DFT results

Crystal  Space group  System  Method  Result  experiment
Ga3Ge2Ti3Zn  P-62m, no. 189  -  DFT-PBEsol  single-crystal elastic constant C33 175.7 GPa; single-crystal elastic constant C44 44.66 GPa; Poisson's ratio (Voigt–Reuss–Hill average) 0.355; longitudinal wave speed c_L in a polycrystal 4.992 km/s; isotropic aggregate V_S 2.367 km/s; θ_D from elastic constants 319.5 K  -
BaPRu  P4/nmm, no. 129  -  DFT-HSE06  single-crystal elastic constant C33 37.82 GPa; single-crystal elastic constant C44 3.40 GPa; Poisson's ratio (Voigt–Reuss–Hill average) 0.273  -
Mo3Ta4  P6/mmm, no. 191  -  DFT-HSE06  single-crystal elastic constant C33 364.9 GPa; single-crystal elastic constant C44 46.43 GPa; Poisson's ratio (Voigt–Reuss–Hill average) 0.360; longitudinal wave speed c_L in a polycrystal 4.864 km/s; isotropic aggregate V_S 2.276 km/s; θ_D from elastic constants 294.6 K  -
AlCaOY2  P4/mmm, no. 123  -  DFT-HSE06  single-crystal elastic constant C33 136.7 GPa; single-crystal elastic constant C44 61.36 GPa; Poisson's ratio (Voigt–Reuss–Hill average) 0.199; longitudinal wave speed c_L in a polycrystal 6.175 km/s; isotropic aggregate V_S 3.787 km/s; θ_D from elastic constants 449.2 K  -
BGa3N2P2  P-4m2, no. 115  -  DFT-r2SCAN  single-crystal elastic constant C33 240.6 GPa; single-crystal elastic constant C44 125.7 GPa; Poisson's ratio (Voigt–Reuss–Hill average) 0.229; empirically predicted hardness H_V 14.95 GPa; longitudinal wave speed c_L in a polycrystal 7.667 km/s; isotropic aggregate V_S 4.548 km/s  -
Zn3WN4  I-42m  -  DFT-PBEsol  single-crystal elastic constant C33 218.0 GPa; single-crystal elastic constant C44 80.62 GPa; Poisson's ratio (Voigt–Reuss–Hill average) 0.329; longitudinal wave speed c_L in a polycrystal 5.732 km/s; isotropic aggregate V_S 2.892 km/s; θ_D from elastic constants 421.7 K  -
PtIr2Cu3  P-6m2  -  DFT-HSE06  single-crystal elastic constant C33 338.8 GPa; single-crystal elastic constant C44 49.12 GPa; Poisson's ratio (Voigt–Reuss–Hill average) 0.337; longitudinal wave speed c_L in a polycrystal 4.659 km/s; isotropic aggregate V_S 2.312 km/s; θ_D from elastic constants 325.2 K  -
wurtzite CdSe  P63mc, no. 186  at a pressure of 2 GPa  DFT-PBEsol  single-crystal elastic constant C33 90.78 GPa; single-crystal elastic constant C44 11.34 GPa; Poisson's ratio (Voigt–Reuss–Hill average) 0.400; longitudinal wave speed c_L in a polycrystal 3.679 km/s; isotropic aggregate V_S 1.503 km/s; θ_D from elastic constants 168.3 K  CdSe (P63mc) at ambient pressure: Poisson's ratio = 0.37, longitudinal speed of sound = 3.86 km/s (300 K), transverse speed of sound = 1.622 km/s (polycrystal, 295 K, ultrasonic pulse-echo), Debye temperature = 182 K; CdSe (hexagonal, P63mc) at ambient pressure: C33 = 84.3 GPa (single crystal, 298 K), C44 = 13.17 GPa (single crystal, constant electric field)
Ti3Ir2Pd  P4/mmm  -  DFT-PBEsol  single-crystal elastic constant C33 304.5 GPa; single-crystal elastic constant C44 79.47 GPa; ħω_p (directional average) 4.802 eV; Drude plasma frequency for light polarized in the basal plane 5.236 eV; intraband plasma frequency ω_p (E ∥ c) 3.786 eV; direction-averaged ρλ 8.300 10⁻¹⁶ Ω m²  -
Mo3Sb2Ta3  R32, no. 155  -  DFT-PBEsol  single-crystal elastic constant C33 345.9 GPa; single-crystal elastic constant C44 119.8 GPa; Poisson's ratio (Voigt–Reuss–Hill average) 0.290; longitudinal wave speed c_L in a polycrystal 5.295 km/s; isotropic aggregate V_S 2.879 km/s; θ_D from elastic constants 371.9 K  -
As2Cu3KRb2  R-3m, no. 166  -  HISS  single-crystal elastic constant C33 45.56 GPa; single-crystal elastic constant C44 10.77 GPa; largest normal-mode wavenumber at the simulation cell's Brillouin-zone center 286.5 1/cm; Poisson's ratio (Voigt–Reuss–Hill average) 0.355; longitudinal wave speed c_L in a polycrystal 2.815 km/s; isotropic aggregate V_S 1.336 km/s  -
BaHg3La2  P4/mmm, no. 123  -  DFT-HSE06  single-crystal elastic constant C33 65.36 GPa; single-crystal elastic constant C44 23.37 GPa; Poisson's ratio (Voigt–Reuss–Hill average) 0.284; longitudinal wave speed c_L in a polycrystal 2.809 km/s; isotropic aggregate V_S 1.543 km/s; θ_D from elastic constants 161.3 K  -
Zr2SnPtTe8  P3m1  -  rVV10  single-crystal elastic constant C33 44.75 GPa; single-crystal elastic constant C44 9.87 GPa; Poisson's ratio (Voigt–Reuss–Hill average) 0.314  -
Ge3S2Se4  P3m1, no. 156  -  rVV10  single-crystal elastic constant C33 34.44 GPa; single-crystal elastic constant C44 8.09 GPa; Poisson's ratio (Voigt–Reuss–Hill average) 0.310  -
C5Si2Ta2Ti  P3m1, no. 156  -  DFT-PBEsol  single-crystal elastic constant C33 386.6 GPa; single-crystal elastic constant C44 50.51 GPa; Poisson's ratio (Voigt–Reuss–Hill average) 0.319; longitudinal wave speed c_L in a polycrystal 6.678 km/s; isotropic aggregate V_S 3.445 km/s; θ_D from elastic constants 498.5 K  -
LuInSe2  R3m  -  DFT-PBEsol  single-crystal elastic constant C33 91.40 GPa; single-crystal elastic constant C44 22.50 GPa; Poisson's ratio (Voigt–Reuss–Hill average) 0.268; longitudinal wave speed c_L in a polycrystal 3.254 km/s; isotropic aggregate V_S 1.833 km/s; θ_D from elastic constants 204.2 K  -
AsBaO6Sb  P312, no. 149  -  DFT-PBEsol  single-crystal elastic constant C33 127.5 GPa; single-crystal elastic constant C44 38.75 GPa; Poisson's ratio (Voigt–Reuss–Hill average) 0.301; longitudinal wave speed c_L in a polycrystal 5.564 km/s; isotropic aggregate V_S 2.969 km/s; θ_D from elastic constants 403.1 K  -
BBiSi2  I-42d, no. 122  -  DFT-PBEsol  single-crystal elastic constant C33 125.8 GPa; single-crystal elastic constant C44 66.47 GPa; Poisson's ratio (Voigt–Reuss–Hill average) 0.263; longitudinal wave speed c_L in a polycrystal 5.083 km/s; isotropic aggregate V_S 2.881 km/s; θ_D from elastic constants 356.6 K  -
HfNiRuSi2  I-4m2, no. 119  -  GAM  single-crystal elastic constant C33 384.8 GPa; single-crystal elastic constant C44 136.9 GPa; Poisson's ratio (Voigt–Reuss–Hill average) 0.282; longitudinal wave speed c_L in a polycrystal 6.283 km/s; isotropic aggregate V_S 3.464 km/s; θ_D from elastic constants 479.4 K  -
Al5PtRh4  P4/mmm, no. 123  -  DFT-PBEsol  single-crystal elastic constant C33 260.3 GPa; single-crystal elastic constant C44 112.8 GPa; Poisson's ratio (Voigt–Reuss–Hill average) 0.318; longitudinal wave speed c_L in a polycrystal 5.947 km/s; isotropic aggregate V_S 3.071 km/s; θ_D from elastic constants 431.1 K  -
AgAl2CuSe4  I-4, no. 82  -  LC-ωPBE  single-crystal elastic constant C33 93.99 GPa; single-crystal elastic constant C44 34.80 GPa; Poisson's ratio (Voigt–Reuss–Hill average) 0.336; longitudinal wave speed c_L in a polycrystal 4.620 km/s; isotropic aggregate V_S 2.298 km/s; θ_D from elastic constants 271.9 K  -
B5CZr6  P4/mmm, no. 123  -  DFT-PBEsol  single-crystal elastic constant C33 399.8 GPa; single-crystal elastic constant C44 62.18 GPa; Poisson's ratio (Voigt–Reuss–Hill average) 0.275; longitudinal wave speed c_L in a polycrystal 7.088 km/s; isotropic aggregate V_S 3.949 km/s; θ_D from elastic constants 542.4 K  -
RbN3  R-3m  -  DFT-PBEsol  single-crystal elastic constant C33 39.14 GPa; single-crystal elastic constant C44 2.80 GPa; Poisson's ratio (Voigt–Reuss–Hill average) 0.383; longitudinal wave speed c_L in a polycrystal 3.032 km/s; isotropic aggregate V_S 1.322 km/s; θ_D from elastic constants 156.0 K  -
BaCuAs  P-6m2  -  DFT-r2SCAN  single-crystal elastic constant C33 104.1 GPa; single-crystal elastic constant C44 30.52 GPa; Poisson's ratio (Voigt–Reuss–Hill average) 0.232; longitudinal wave speed c_L in a polycrystal 4.179 km/s; isotropic aggregate V_S 2.468 km/s; θ_D from elastic constants 278.4 K  -